First-principles data

- scheelite-type LuVO4 in I41/a: EV93 mean electron effective mass 2.29 m_e
- ZnCu2O4 in I41/a, +2.4% biaxial strain in the (001) plane, other dimensions held: PET-MAD-S 1.6 (machine-learned potential) energy relative to the unstrained cell 11.43 meV/atom, mean in-plane stress, positive in tension 7.498 GPa
- GaAl3BP5 in R3m, +1% biaxial strain in the (10-10) plane, other dimensions held: evGW0@r²SCAN calculated smallest direct gap 2.002 eV
- RuOCl2 in Immm: r²SCAN+D3(BJ) lattice constant a 3.536 Å, lattice constant b 3.643 Å, lattice constant c 11.37 Å, density 4.261 g/cm³, mean distance to the nearest neighbour 2.107 Å, shortest distance from O to its first shell of neighbours 1.822 Å; vs measured: a = 3.52 Å (on the paper's own axes)